crystal & symmetry & case & observed & theory & remark & result \\
\hline
AlInSbBi & Pmm2 & -0.8% biaxial strain in the (010) plane & - & PET-OMAD-S+D3(BJ) (machine-learned potential) & - & lowest zone-center optical phonon frequency (negative if imaginary) 32.95 cm⁻¹ \\
BaCdTe2 & I-4m2 & on the lattice of BaCuTe2 & - & HSE06 & - & calculated VBM–CBM gap 0.00 eV \\
D022-GaMn$_{3}$ & I4/mmm & uniaxially strained by +1% along [001] & unstrained GaMn3 (I4/mmm): ordered moment 2 μB (powder, for Mn, neutron diffraction) & optB88-vdW & - & density of states within about 0.2 eV of the Fermi energy 0.794 states/eV per atom; mean magnitude of the group velocity on the Fermi surface 2.835 10⁵ m/s; spin polarization around the Fermi energy -55.49 %; largest atomic spin magnetic moment 2.932 μB \\
rhombohedral Mo$_{3}$As$_{2}$P & R32 & - & - & r2SCAN & - & volume 15.6 Å³ per atom \\
AlPO3Se & P1 & - & - & r2SCAN & - & electron effective mass 0.47 m₀ \\
LaRh2Zn3 & P6/mmm & - & - & PBEsol & - & elastic tensor component C$_{33}$ 220.7 GPa; elastic tensor component C$_{44}$ 57.14 GPa; direction-averaged ω$_{p}$ 4.490 eV; ab-plane unscreened plasma frequency 3.991 eV; ħω_p,c 5.350 eV; ρ$_{0λ}$ averaged over transport directions 12.84 10⁻¹⁶ Ω m² \\
ThTl2F6 & P-62m & - & - & r2SCAN & - & mean clamped-ion dielectric constant 3.086; static refractive index n(0) averaged over directions 1.757; refractive index difference n$_{e}$ − n$_{o}$ 0.026 \\
tetragonal SnMnSr$_{2}$O$_{6}$ & I4/m & lattice fixed to that of Sr$_{2}$TiSnO$_{6}$ & - & HSE06 & - & largest atomic spin magnetic moment 2.794 μB \\
monoclinic Sr$_{5}$Se$_{3}$STe & Cm & - & - & AM05 & doubtful: it includes the strain energy of another functional's geometry & mixing enthalpy with respect to I4/m Sr$_{5}$Se$_{4}$Te and I4/m Sr$_{5}$S$_{4}$Te 2.910 meV/atom \\
BaMoO4 & I41/amd & - & BaMoO4 (scheelite, I41/a): optical gap 4.3 eV (powder, solid-state synthesis at 900 C, crystallite size 154 nm, UV-Vis absorption) & HSEsol & - & calculated lowest direct band-gap energy E$_{dir}$ 5.420 eV \\
tetragonal ZnLuCa & I4mm & - & - & SevenNet-l3i5 (machine-learned potential) & - & elastic tensor component C$_{44}$ 18.10 GPa; Poisson's ratio (Voigt–Reuss–Hill average) 0.278; v$_{L}$ (polycrystal) 3.113 km s⁻¹; transverse acoustic velocity v$_{T}$ in polycrystalline form 1.726 km s⁻¹; θ$_{D}$^el 191.0 K \\
monoclinic Hf$_{3}$S$_{4}$Te$_{2}$ & C2/m & (100) in-plane biaxial strain of -2% & - & r2SCAN+D3(BJ) & - & volume 25.9 Å³ per atom \\
rhombohedral Au$_{3}$LiNa$_{2}$C$_{6}$ & R32 & - & - & MS2 & - & mixing enthalpy with respect to P-6m2 LiAuC$_{2}$ and P-6m2 NaAuC$_{2}$ 2.413 meV/atom \\
orthorhombic HgMgS$_{2}$ & Pmc2$_{1}$ & - & - & SCAN+rVV10 & - & volume 23.8 Å³ per atom \\
rhombohedral Cu$_{3}$NiMg$_{2}$ & R-3m & - & - & SevenNet-0 (machine-learned potential) & - & bulk modulus 105 GPa \\
orthorhombic MgCdS$_{2}$ & Pmn2$_{1}$ & uniaxially strained by +2.4% along [001] & - & r2SCAN & - & lowest zone-center optical phonon frequency (negative if imaginary) 48.70 cm⁻¹; mean clamped-ion dielectric constant 4.520; static refractive index n(0) averaged over directions 2.126 \\